Simulation summary

At the DFT (PBEsol) level, fluorite-type ScH2 (space group Fm-3m) shows an atomic volume of 8.8 A^3/atom. As measured, ScH2 (Fm-3m) has a volume of 9.12 Å³/atom (diffraction).

At the DFT (PBEsol) level, HfTi₂C₃ (space group I4/mmm) shows an atomic volume of 10.8 A^3/atom.

According to DFT (PBE), Ti₂WRu₃ (space group P4/mmm) has an atomic volume of 14.7 A^3/atom.

According to DFT (PBEsol), BaPb₂As₂ (space group P3̄m1) has an atomic volume of 31.6 A^3/atom.

According to optB88-vdW, rock-salt NaCl (space group Fm-3m) has an atomic volume of 21.9 A^3/atom. In experiments on it, the volume is 21.99 Å³/atom (293 K, diffraction).

At the DFT-LDA level, CrB-type tantalum monoboride shows an atomic volume of 10.9 A^3/atom. Experiment gives it a volume of 11.21 Å³/atom (diffraction).

According to DFT (PBE), MgGeN2 (space group R-3m) (-0.8% uniaxial strain along [0001]) has an atomic volume of 9.7 A^3/atom.

At the DFT (r2SCAN) level, Ta3NbC2 (space group P3m1) shows an atomic volume of 13.9 A^3/atom.

At the DFT (PBEsol) level, RbAgBr₂ (space group P4/mmm) shows an atomic volume of 30.7 A^3/atom.

At the DFT (PBEsol) level, WMoC (space group R3m) shows an atomic volume of 12.2 A^3/atom.

According to DFT (PBE), zinc-blende GaP (space group F-43m) has an atomic volume of 21.3 A^3/atom. In experiments on it, the volume is 20.24 Å³/atom (diffraction).

At the DFT (PBEsol) level, rock-salt scandium nitride (space group Fm3̄m) shows an atomic volume of 11.1 A^3/atom. Experiment gives it a volume of 11.39 Å³/atom (diffraction).

According to GFN1-xTB (tight binding), indium nitride (InN) (uniaxially strained by +2.4% along [112̄0]) has an atomic volume of 17.6 A^3/atom. Experimentally, unstrained InN (P63mc) has a volume of 15.39 Å³/atom (diffraction).

According to DFT-LDA, moissanite-6H (silicon carbide) (P63mc configuration 2 prior to optimization) has an atomic volume of 10.2 A^3/atom. In experiments on SiC (P63mc), the volume is 10.36 Å³/atom (6-layer polytype, diffraction).

According to PET-MAD-S 1.6 (machine-learned potential), aluminum arsenide (AlAs) has an atomic volume of 22.9 A^3/atom. Experimentally, it has a volume of 22.67 Å³/atom (diffraction).

At the GFN1-xTB (tight binding) level, CuAu-ordered InGaP2 (space group P-4m2) shows an atomic volume of 24.1 A^3/atom.

According to r2SCAN+SOC, LaAuGe (space group P6₃mc) has an atomic volume of 23.8 A^3/atom. When it is measured, the volume is 23.45 Å³/atom (diffraction).

According to DFT (PBE), antiperovskite Sc₃InN (space group Pm3̄m) has an atomic volume of 17.9 A^3/atom. In the lab, it shows a volume of 17.60 Å³/atom (diffraction).

According to DFT (PBEsol), Ge3Si (space group P-4m2) (+1.5% biaxial strain in the (001) plane) has an atomic volume of 22.4 A^3/atom.

At the r2SCAN+SOC level, AlB2-type zirconium diboride (space group P6/mmm) shows an atomic volume of 10.3 A^3/atom. Experimentally, ZrB2 (P6/mmm) has a volume of 10.18 Å³/atom (diffraction).

According to PET-OMAD-S (machine-learned potential), PtS (space group P42/mmc) (at 10 GPa) has an atomic volume of 17.0 A^3/atom. Experiment gives PtS (P42/mmc) at ambient pressure a volume of 18.36 Å³/atom (diffraction).

According to EAM (force field), delta-Al₃Ni₂ (at a pressure of 2 GPa) has an atomic volume of 13.2 A^3/atom.

According to PET-OMAD-S (machine-learned potential), B3 beryllium selenide has an atomic volume of 16.9 A^3/atom.

According to DFT-LDA, zinc telluride (ZnTe) (at a pressure of 3 GPa) has an atomic volume of 25.5 A^3/atom. Experiment gives ZnTe (F-43m) at ambient pressure a volume of 28.08 Å³/atom (diffraction).